Calculated properties

Formula & Space group & System & Method & Result & measured \\
\hline
orthorhombic Ti$_{2}$CuN & Cmcm & (150) face & DFT (r2SCAN) & E$_{ads}$(Cl) from r2SCAN -2.629 eV & - \\
tetragonal Ba$_{3}$Sn$_{2}$O$_{7}$ & I4/mmm & - & DFT (r2SCAN) & donor level depth E$_{C}$ − E$_{D}$ (hydrogenic model) 24.8 meV; effective donor Bohr radius a$_{D}$ 16.9 Å; static relative permittivity ε$_{r}$ screening a point charge 17.1 & - \\
orthorhombic RbPO$_{3}$ & Pnma & - & hybrid DFT (HSE06) & formation energy per atom -2.3 eV/atom & RbPO3 (P21/c): formation enthalpy -1237 kJ/mol (298.15 K, National Bureau of Standards evaluation of decomposition pressures) \\
tetragonal Zr$_{3}$As & P4$_{2}$/n & (101) face & DFT (r2SCAN) & work function φ 3.5 eV & - \\
wolframite-type GaTaO4 & P2/c & (010) surface & DFT (r2SCAN) & surface energy 0.9 J/m^2 & - \\
cubic La$_{4}$Ge$_{3}$ & I$\bar{4}$3d & - & r²SCAN+rVV10 & calculated bandgap energy 0.0 eV & - \\
scheelite SrWO$_{4}$ & - & - & HSE06+D3 & calculated lowest direct bandgap 6.17 eV; bandgap calculated with spin–orbit coupling (SOC) 6.13 eV; D$_{calc}$ 6.50 g/cm^3; energy above the lowest-energy combination of other phases -98 meV per atom & density 6.372 g/cm³ (tetragonal, X-ray) \\
orthorhombic Ca$_{5}$Ga$_{2}$As$_{6}$ & Pbam & - & r²SCAN+rVV10 & elongation of the Wulff shape 1.091; flatness of the equilibrium crystal habit 1.1; percentage area of the main crystallographic form in the equilibrium habit 36 %; average surface energy of the equilibrium crystal shape 0.94 J/m^2; formation energy of a 5 nm nanoparticle -0.962 eV/atom; ECS sphericity 0.93 & - \\
Sr23PbNb4O32 & Cm & - & DFT (r2SCAN) & V/N 17 A^3/atom & - \\
orthorhombic Sc$_{7}$Cu$_{2}$Te$_{2}$ & Imm2 & - & r²SCAN+rVV10 & lowest antisite pair formation energy 1.28 eV & - \\
tetragonal In$_{2}$SeS$_{2}$ & I4$_{1}$/amd & - & hybrid DFT (HSE06) & calculated bandgap energy 1.3 eV & - \\
AgZn3GaS5 & P1 & - & G₀W₀@r²SCAN (with r²SCAN's spin-orbit coupling added) & calculated lowest direct G₀W₀ quasiparticle gap including SOC 3.06 eV; calculated ΔE$_{g}$ (direct minus fundamental, SOC-corrected G0W0) 0.00 eV & - \\
orthorhombic perovskite NaSbO$_{3}$ & - & - & hybrid DFT (HSE06) & calculated bandgap energy 3.0 eV & NaSbO3 (ilmenite, R-3): band gap 3.6 eV \\
GaGeTe & P-3m1 & - & HSE06+D3 & net spin moment 0.0 Bohr magnetons per atom & - \\
Ti2Ta2C3 & R-3m & (10-17) surface & DFT (r2SCAN) & work function φ 4.4 eV & - \\
rhombohedral Ba$_{2}$SnGeF$_{12}$ & R$\bar{3}$ & no spin & DFT (r2SCAN) & formation energy per atom -3.4 eV/atom & - \\
Bi6MoO12 & R-3 & - & HSE06 with spin-orbit coupling where it matters, over all directions & average electron effective mass 0.98 m₀ & - \\
triclinic Sr$_{15}$Cu$_{8}$GaIr$_{8}$O$_{48}$ & P1 & - & r²SCAN+U & calculated bandgap energy 0.2 eV & - \\
monoclinic AlIrO$_{4}$ & P2$_{1}$/c & - & DFT (r2SCAN) & modulus of rigidity 129 GPa; tensile modulus 330 GPa & - \\
hexagonal BaPt$_{5}$ & P6/mmm & - & r²SCAN+rVV10 & bulk modulus B 174 GPa & - \\
tetragonal BaMoO$_{4}$ & - & - & G₀W₀@r²SCAN & calculated G₀W₀ gap 6.58 eV & optical gap 4.47 eV (scheelite, powder, ball-milled 30 min at 850 rpm, crystallite size 27 nm, UV-Vis absorption) \\
FeSi-type ZrSb & - & (100) face & RPBE & DFT-RPBE adsorption energy E$_{ads}$ of H -0.40 eV; DFT-RPBE adsorption energy E$_{ads}$ of Cl -1.77 eV; RPBE adsorption energy of H relative to that of Cl 1.37 eV & - \\
trigonal Ba$_{7}$TiTa$_{16}$O$_{48}$ & P$\bar{3}$1m & - & r²SCANh & V/N 15 A^3/atom & - \\
monoclinic CuIn$_{31}$Te$_{16}$S$_{32}$ & Cm & - & r²SCAN+rVV10 & modulus of rigidity 12 GPa; tensile modulus 30 GPa & - \\
SD-Li$_{2}$PO$_{2}$N & - & - & r²SCAN+rVV10 & net spin moment 0.0 Bohr magnetons per atom & - \\
tetragonal ordered Mg$_{0.25}$Cd$_{0.75}$Te & I$\bar{4}$2m & (001) face & r²SCAN+rVV10 & surface energy 0.5 J/m^2 & - \\
CsK2Au3Sb2 & R-3m & interstitial H & the study of a defect in DD-RSH-CAM (with r²SCAN+rVV10's lattice and size correction) & formation energy of interstitial H⁺ with the Fermi level at the valence band maximum (DD-RSH-CAM, H$_{2}$ gas reference) 0.85 eV & - \\
HgCd2Te2Se & Cmc21 & - & r²SCAN+rVV10 & D$_{calc}$ 6.46 g/cm^3; energy above the lowest-energy combination of other phases 35 meV per atom; E$_{coh}$ 2.29 eV/atom & - \\
tetragonal Al$_{4}$C$_{2}$SeS & I$\bar{4}$ & aluminum-site magnesium & r²SCAN, against HSE06's band edges & acceptor level above the VBM 1.04 eV; deepest defect level measured from the nearest band edge 1.04 eV; defect emission peak energy 0.95 eV; classical capture barrier 0.78 eV & - \\
trigonal YMg$_{2}$Rh$_{3}$ & P$\bar{3}$m1 & - & DFT (r2SCAN) & V/N 16 A^3/atom & - \\
orthorhombic TaNbV & Fmm2 & - & DFT (r2SCAN) & net spin moment 0.0 Bohr magnetons per atom & - \\
monoclinic Ti$_{3}$SnO$_{8}$ & P2 & neutral titanium vacancy defect & DFT (r2SCAN) & vacancy-induced Δμ$_{tot}$ 2 μB & - \\